Calculated properties

ordered Mg0.5Zn0.5O (Cm)
functional: HSE06
theoretical lowest direct band-gap energy E_dir: 3.553 eV
experimental value: Mg0.5Zn0.5O (alloy, P63mc): band gap = 4.5 eV (film)

HgSiO3 (C2/m)
functional: HSE06@PBE
theoretical lowest direct band-gap energy E_dir: 2.263 eV

RbYCdN2 (P222), (100) in-plane biaxial strain of -2.4%
functional: PBE0@PBE
theoretical lowest direct band-gap energy E_dir: 1.979 eV

SbVC2, sheet, +2.4% biaxial strain in its plane
functional: WC
theoretical lowest direct band-gap energy E_dir: 1.242 eV

In3GaSe3S, sheet, in-plane strain: +1.2%, biaxial
functional: HSE06@PBE
theoretical lowest direct band-gap energy E_dir: 2.507 eV

Mo2SeTe3 (P3m1)
functional: GW (G₀W₀@PBE)
theoretical lowest direct band-gap energy E_dir: 1.103 eV

ordered Ge1.5Si1.5N4 (Cc), pressurized to 10 GPa
functional: PBE
theoretical lowest direct band-gap energy E_dir: 3.788 eV

ordered BeI1.25Br0.75 (P1), pressurized to 1 GPa
functional: r2SCAN+rVV10
theoretical lowest direct band-gap energy E_dir: 4.532 eV